{"formula": "monoclinic ClCsO2Rb", "sg": "Cm", "xc": "LDA", "N(E) within ~0.2 eV of E_F [states/eV per atom]": 1.838}
{"formula": "trigonal Mo3NbSe6Te2", "sg": "P3m1", "xc": "HSE06", "N(E) within ~0.4 eV of E_F [states/eV per atom]": 0.214}
{"formula": "tetragonal elemental rubidium (Rb)", "sg": "I4/mmm", "case": "(001) face, 16.0 Å film", "xc": "PBEsol", "calculated bandgap energy [eV]": 0.00, "experiment": "bulk Rb (Im-3m): band gap 0 eV (a metal, no gap)"}
{"formula": "Ca2Cu2Ga", "case": "(100) surface slab, about 8 Å thick", "xc": "r2SCAN", "work function Φ [eV]": 3.12}
{"formula": "chalcopyrite cadmium germanium diarsenide", "xc": "PBEsol", "remark": "doubtful: the k-points may have missed a band edge, or a crossing of bands", "calculated largest energy gap near the Fermi level [eV]": 0.247, "experiment": "band gap 0.55 eV (chalcopyrite)"}
{"formula": "tetragonal NbTa4W11", "sg": "P-4m2", "case": "neutral vacant Ta site (next to 8 W), 32-atom cell", "xc": "r²SCAN+SOC", "N(E) within ~0.4 eV of E_F [states/eV per atom]": 0.541}
{"formula": "monoclinic FePd2Pt2", "sg": "Cm", "xc": "MACE-MPA-0 (machine-learned potential)", "incompressibility [GPa]": 202}
{"formula": "rhombohedral Cr3Se8", "sg": "R-3", "xc": "HSE06", "max. atomic spin moment m_s [μB]": 2.991}
{"formula": "tetragonal GaSeZr(100)", "sg": "P4/nmm", "case": "9.1 Å film", "xc": "LDA", "calculated bandgap energy [eV]": 0.00}
{"formula": "triclinic C4MoTaZr2", "sg": "P1", "case": "neutral Mo-on-Zr antisite (site 1 of 2), 32-atom cell, from the pure elements", "xc": "PBEsol", "E_f [eV]": 2.03}
{"formula": "orthorhombic CaCdOS", "sg": "Pmm2", "xc": "MACE-MPA-0 (machine-learned potential)", "ω_max(Γ) of the simulation cell [1/cm]": 438.0}
{"formula": "HfGa2-type Al2Ti", "case": "Pd-on-Ti substitution, 1 in 8", "xc": "BEEF-vdW", "energy of substitution [eV]": 0.15}